DFT results

ZrHf₂S₂Se₄ (P3m1) by DFT (LDA) -> volume 22.6 A^3/atom
AlB2-type MgB2 (P6/mmm) by DFT-HSE06 -> volume 9.5 A^3/atom [measured: volume 9.68 Å³/atom (diffraction)]